Q: What does HSE06 give for a 2D sheet of palladous bromide (PdBr2) (fixed NiBr2 cell)?
A: The theoretical band gap is 0.0 eV.

Q: What does r2SCAN give for MoGeSi (space group No. 62)?
A: The theoretical band gap is 0.0 eV.

Task: estimate the PBEsol+D3(BJ) result for Cd2TeSe (space group No. 115) ((110) biaxial strain, ε_∥ = -3.6%, ε_⊥ = 0).
Answer: theoretical band gap 0.4 eV

Q: What does r2SCAN give for Ti2SeS (space group No. 25) ((010) biaxial strain, ε_∥ = +3.6%, ε_⊥ = 0)?
A: The theoretical band gap is 0.0 eV.

Q: What does PBEsol give for monoclinic cobalt monogermanide (space group No. 12) ((001)-plane biaxial strain: +2.4%)?
A: The theoretical band gap is 0.0 eV.
Experiment gives unstrained CoGe (P213) a band gap of 0 eV (metallic, no gap).

Task: estimate the PBEsol result for VCuOTe (space group No. 129) ((001)-plane biaxial strain: -1%).
Answer: theoretical band gap 0.0 eV

Q: What does PBEsol give for zinc-blende ZnS (space group F-43m)?
A: The theoretical band gap is 2.1 eV.
When it is measured, the band gap is 3.7 eV (zinc blende).

Q: What does PBE give for chalcopyrite CuBSe2 (space group No. 122)?
A: The theoretical band gap is 1.5 eV.

Task: estimate the GLLB-SC result for a 2D sheet of stannous sulfide (SnS) (fixed SnSe cell).
Answer: theoretical band gap 2.5 eV

Task: estimate the PBE result for MgSnO3 (space group R3c) (-2% uniaxial strain along [0001]).
Answer: theoretical band gap 2.6 eV
In the lab, MgSnO3 (phase not stated) shows an optical gap of 3.38 eV (film, direct allowed, spray-deposited from 1:1 Mg:Sn solution, annealed at 500 C, Tauc plot).

Task: estimate the PBE result for Zr2NbN3 (space group P-6m2).
Answer: theoretical band gap 0.0 eV

Task: estimate the WC result for hexagonal-diamond germanium ((0001) biaxial strain, ε_∥ = +2.4%, ε_⊥ = 0).
Answer: theoretical band gap 0.0 eV

Q: What does PBE give for Cr2MgSe4 (space group No. 227)?
A: The theoretical band gap is 0.8 eV.

Q: What does PBE give for InAl3N4 (space group Pm) (+4.5% biaxial strain in the (001) plane, other dimensions held)?
A: The theoretical band gap is 1.6 eV.

Q: What does HSE06@PBE give for Ga2AlIn3P6 (space group No. 157) ((0001)-plane biaxial strain: -2%)?
A: The theoretical band gap is 1.8 eV.

Task: estimate the r2SCAN+D3(BJ) result for gamma-gallium monoselenide (space group No. 160).
Answer: theoretical band gap 1.4 eV
Measurements on GaSe (R3m) find a band gap of 2.0 eV.